Computed values

Task: estimate the HSE06+D3(BJ) result for POF (P2$_{1}$).
Answer: computed minimum direct band gap 5.316 eV

Task: estimate the rev-vdW-DF2 result for AlSbSe (P21/m).
Answer: computed minimum direct band gap 1.385 eV

As measured, La2Ti2O7 (monoclinic perovskite, P21) has a band gap of 3.8 eV.
Task: estimate the HSE06 result for La2Ti2O7 (C2/m).
Answer: computed minimum direct band gap 5.777 eV

Q: What does PBEsol give for Ba$_{2}$ScBiSn$_{2}$O$_{9}$ (Cmmm) (on the lattice of Ba2ScBiPb2O9)?
A: The computed minimum direct band gap is 2.133 eV.

Task: estimate the HSE06+D3 result for C$_{7}$H$_{7}$NO$_{2}$S$_{4}$ (P2$_{1}$/c).
Answer: computed minimum direct band gap 2.243 eV

Q: What does PBE0 give for Sn$_{2}$H$_{2}$Cl$_{4}$ (P2$_{1}$/c) (-1% biaxial strain in the (001) plane)?
A: The computed minimum direct band gap is 5.095 eV.

Task: estimate the sX-LDA result for CuBSSe (Cc) (-0.8% biaxial strain in the (100) plane).
Answer: computed minimum direct band gap 2.359 eV and optical transition energy (median) 6.318 eV

Q: What does evGW0@PBEsol give for Ba$_{3}$SSe$_{2}$ (P$\bar{3}$m1) (+2% biaxial strain in the (11-20) plane)?
A: The computed minimum direct band gap is 3.703 eV.

Task: estimate the r2SCAN+rVV10 result for CuCoSnSe$_{4}$ (Imma) (on the lattice of CuCoSnS4).
Answer: computed minimum direct band gap 0.331 eV

Task: estimate the HSE06@PBE result for ordered Hf$_{0.5}$Zr$_{0.5}$O$_{2}$ (P$\bar{4}$m2).
Answer: computed minimum direct band gap 6.405 eV

Q: What does DD-r2SCANH give for Ba4Al6O12Te (I-43m)?
A: The computed minimum direct band gap is 4.880 eV.

Task: estimate the PBEsol result for Mg$_{2}$BeCd$_{2}$HgSe$_{6}$ (Pm).
Answer: computed minimum direct band gap 1.019 eV

Q: What does M05-2X give for CaZrO3 (Amm2) (on the lattice of PbZrO3)?
A: The computed minimum direct band gap is 8.540 eV and the optical transition energy (median) is 12.77 eV.

In experiments on unstrained Ba3V2O8 (R-3m), the band gap is 3.8 eV (powder, diffuse reflectance).
Q: What does HSE06 give for Ba3V2O8 (R-3m) (-1% uniaxial strain along [1-100])?
A: The computed minimum direct band gap is 5.518 eV and the optical transition energy (median) is 9.393 eV.

Task: estimate the r2SCAN+rVV10 result for C$_{18}$H$_{8}$B$_{2}$N$_{4}$O$_{4}$ (P$\bar{1}$).
Answer: computed minimum direct band gap 0.878 eV

Task: estimate the HSE06@PBE result for MgHg2Zn3Se6 (Cm).
Answer: computed minimum direct band gap 1.256 eV

Q: What does DD-r2SCANH give for rhombohedral S (-2.25% biaxial strain in the (11-20) plane, other dimensions held)?
A: The computed minimum direct band gap is 4.000 eV and the optical transition energy (median) is 7.916 eV.

Q: What does WC+SOC give for NaIn$_{2}$Br$_{3}$ (Immm)?
A: The computed minimum direct band gap is 1.808 eV.

Q: What does PBEsol give for HfSiO$_{4}$ (F$\bar{4}$3m) (+2.4% uniaxial strain along [110], other dimensions held)?
A: The computed minimum direct band gap is 4.843 eV.

Q: What does r2SCAN give for C$_{6}$H$_{7}$NSe$_{3}$ (P2$_{1}$/m)?
A: The computed minimum direct band gap is 1.067 eV.

Task: estimate the MGGAC result for FeN$_{3}$O$_{3}$Br (P6$_{3}$mc) (at 3 GPa).
Answer: computed minimum direct band gap 1.664 eV

Q: What does PBEsol+D3 give for InGa$_{3}$Al$_{2}$N$_{6}$ (R3) (-1% biaxial strain in the (11-20) plane)?
A: The computed minimum direct band gap is 2.111 eV.

Task: estimate the HSE06+D3(BJ) result for Lu2CCl2 (R-3m) (-2% uniaxial strain along [1-100]).
Answer: computed minimum direct band gap 1.759 eV

Q: What does HSE06 give for CsYS$_{2}$ (P6$_{3}$/mmc)?
A: The computed minimum direct band gap is 3.820 eV.

Task: estimate the HSE06+D3(BJ) result for ZrMo2S8 (P-3m1).
Answer: computed minimum direct band gap 1.145 eV

Task: estimate the evGW0@r2SCAN result for AuCl$_{3}$ (P2$_{1}$/c) (+2.25% biaxial strain in the (001) plane, other dimensions held).
Answer: computed minimum direct band gap 3.849 eV and optical transition energy (median) 9.005 eV

Q: What does HSE06 give for ordered In$_{0.25}$Al$_{0.75}$Sb$_{0.75}$As$_{0.25}$ (P3m1)?
A: The computed minimum direct band gap is 0.379 eV.

Task: estimate the HSE06 result for Pb$_{4}$SrTe$_{5}$ (R$\bar{3}$m) (-0.8% biaxial strain in the (0001) plane).
Answer: computed minimum direct band gap 1.474 eV

Q: What does TPSSh give for InAl6P7 (R3m)?
A: The computed minimum direct band gap is 2.832 eV.

Q: What does r2SCAN give for CaHfSe$_{3}$ (Amm2)?
A: The computed minimum direct band gap is 1.029 eV.

Q: What does MS2 give for CaTiPb2O6 (F-43m)?
A: The computed minimum direct band gap is 2.459 eV.

Task: estimate the HISS result for CH$_{7}$N$_{7}$O$_{4}$ (Pc) (-1% biaxial strain in the (001) plane).
Answer: computed minimum direct band gap 4.407 eV